{"formula": "perovskite potassium trifluorocuprate(II)", "sg": "I4/mcm", "xc": "rVV10", "remark": "without LO-TO splitting", "highest phonon wavenumber at q = 0 (without LO–TO splitting) [1/cm]": 464}
{"formula": "cubic barium zirconium oxide", "xc": "B3LYP", "remark": "without LO-TO splitting", "highest phonon wavenumber at q = 0 (without LO–TO splitting) [1/cm]": 480, "expt.": "highest zone-centre phonon = 520 cm⁻¹ (cubic perovskite, ceramic, IR spectroscopy)"}
{"formula": "gallium monoarsenide (GaAs)", "xc": "PET-MAD, harmonic, on a structure that the potential relaxed and DFT didn't", "remark": "without LO-TO splitting", "highest phonon wavenumber at q = 0 (without LO–TO splitting) [1/cm]": 259, "expt.": "highest zone-centre phonon = 267.5 cm⁻¹ (zone-centre TO phonon)"}
{"formula": "zinc-blende gallium mononitride", "xc": "optB88-vdW", "remark": "without LO-TO splitting", "highest phonon wavenumber at q = 0 (without LO–TO splitting) [1/cm]": 523, "expt.": "highest zone-centre phonon = 552 cm⁻¹"}
{"formula": "rock-salt strontium monoselenide", "sg": "Fm-3m", "xc": "r2SCAN+D4", "remark": "without LO-TO splitting", "highest phonon wavenumber at q = 0 (without LO–TO splitting) [1/cm]": 138, "expt.": "zone-centre TO phonon = 141 cm⁻¹"}
{"formula": "Li2GeO3", "sg": "Cmc21", "xc": "HSE06+D3", "remark": "without LO-TO splitting", "highest phonon wavenumber at q = 0 (without LO–TO splitting) [1/cm]": 836}
{"formula": "gallium(III) antimonide (GaSb)", "xc": "r2SCANh", "remark": "without LO-TO splitting", "highest phonon wavenumber at q = 0 (without LO–TO splitting) [1/cm]": 227, "expt.": "highest zone-centre phonon = 226 cm⁻¹ (by Raman scattering, on a bulk sample)"}
{"formula": "CdO", "sg": "Fm-3m", "xc": "LAK", "remark": "without LO-TO splitting", "highest phonon wavenumber at q = 0 (without LO–TO splitting) [1/cm]": 245, "expt.": "highest zone-centre phonon = 262 cm⁻¹ (rocksalt, infrared measurements)"}
{"formula": "Ca(OH)2", "sg": "P-3m1", "xc": "PET-MAD, harmonic, on a structure that the potential relaxed and DFT didn't", "remark": "without LO-TO splitting", "highest phonon wavenumber at q = 0 (without LO–TO splitting) [1/cm]": 3828, "expt.": "highest zone-centre phonon = 3640 cm⁻¹ (portlandite, powder, FTIR transmittance in KBr pellet)"}
{"formula": "Ba2CuO6Te", "sg": "C2/m", "xc": "r²SCAN", "remark": "without LO-TO splitting", "highest phonon wavenumber at q = 0 (without LO–TO splitting) [1/cm]": 696}
{"formula": "KI", "sg": "Fm-3m", "xc": "RPBE", "remark": "without LO-TO splitting", "highest phonon wavenumber at q = 0 (without LO–TO splitting) [1/cm]": 71, "expt.": "KI (Fm-3m): highest zone-centre phonon = 101 cm⁻¹ (film, far-infrared transmission)"}
{"formula": "orthorhombic palladium diselenide", "xc": "r2SCAN+rVV10", "remark": "without LO-TO splitting", "highest phonon wavenumber at q = 0 (without LO–TO splitting) [1/cm]": 267, "expt.": "highest zone-centre phonon = 271.5 cm⁻¹ (orthorhombic puckered pentagonal layered, 300 K, Raman)"}
{"formula": "kalininite (zinc thiochromite)", "xc": "GGA-PBEsol", "remark": "without LO-TO splitting", "highest phonon wavenumber at q = 0 (without LO–TO splitting) [1/cm]": 389}
{"formula": "matlockite-type bismuth(III) oxybromide", "xc": "PBEsol, harmonic, on the crystal relaxed again in that", "remark": "without LO-TO splitting", "highest phonon wavenumber at q = 0 (without LO–TO splitting) [1/cm]": 461}
{"formula": "olivine-type lithium nickel phosphate", "xc": "PBE+D3", "remark": "D3 may have made this false; without LO-TO splitting", "highest phonon wavenumber at q = 0 (without LO–TO splitting) [1/cm]": 1082}
{"formula": "arcanite (dipotassium sulfate)", "xc": "revPBE", "remark": "without LO-TO splitting", "highest phonon wavenumber at q = 0 (without LO–TO splitting) [1/cm]": 1101, "expt.": "highest zone-centre phonon = 1146 cm⁻¹ (powder, Raman)"}
{"formula": "CsCl-type thallium monochloride", "xc": "optB88-vdW", "remark": "without LO-TO splitting", "highest phonon wavenumber at q = 0 (without LO–TO splitting) [1/cm]": 56, "expt.": "zone-centre TO phonon = 63.7 cm⁻¹ (table mostly at 300 K)"}
{"formula": "hausmannite (manganomanganic oxide)", "xc": "optB88-vdW", "remark": "without LO-TO splitting", "highest phonon wavenumber at q = 0 (without LO–TO splitting) [1/cm]": 591, "expt.": "highest zone-centre phonon = 660 cm⁻¹ (tetragonal spinel, single crystal, 300 K, Raman scattering)"}
{"formula": "2H-tungsten(IV) selenide", "xc": "PET-OMAD, harmonic, on a structure that the potential relaxed and DFT didn't", "remark": "without LO-TO splitting", "highest phonon wavenumber at q = 0 (without LO–TO splitting) [1/cm]": 304, "expt.": "highest zone-centre phonon = 310 cm⁻¹ (resonant Raman scattering)"}
{"formula": "hcp zinc metal", "xc": "revTPSS", "remark": "without LO-TO splitting", "highest phonon wavenumber at q = 0 (without LO–TO splitting) [1/cm]": 186, "expt.": "highest zone-centre phonon = 4.57 THz (hcp, 80 K, Γ3+ mode)"}
{"formula": "rock-salt RbBr", "sg": "Fm-3m", "xc": "r2SCAN+D3", "remark": "without LO-TO splitting", "highest phonon wavenumber at q = 0 (without LO–TO splitting) [1/cm]": 94, "expt.": "RbBr (Fm-3m): highest zone-centre phonon = 88 cm⁻¹ (film, far-infrared transmission)"}
{"formula": "xenotime yttrium(III) phosphate", "xc": "optB86b-vdW", "remark": "without LO-TO splitting", "highest phonon wavenumber at q = 0 (without LO–TO splitting) [1/cm]": 1024, "expt.": "highest zone-centre phonon = 1056 cm⁻¹ (295 K, micro-Raman)"}
{"formula": "hübnerite (manganese tungsten oxide)", "xc": "BLYP", "remark": "without LO-TO splitting", "highest phonon wavenumber at q = 0 (without LO–TO splitting) [1/cm]": 777, "expt.": "highest zone-centre phonon = 885 cm⁻¹ (wolframite, 298 K, highest Raman-active mode, Ag; infrared modes not listed, Raman spectroscopy)"}
{"formula": "hexagonal magnesium diboride", "xc": "GGA-PBE", "remark": "without LO-TO splitting", "highest phonon wavenumber at q = 0 (without LO–TO splitting) [1/cm]": 686}